Calculations on In$_2$CuAgSe$_4$ (I$\bar{4}$, no. 82) with HISS yield a calculated band gap E$_g$ of 1.35 eV. Measurements on In2CuAgSe4 (alloy, I-42d) find a band gap of 1.09 eV (film, 300 K, optical transmission).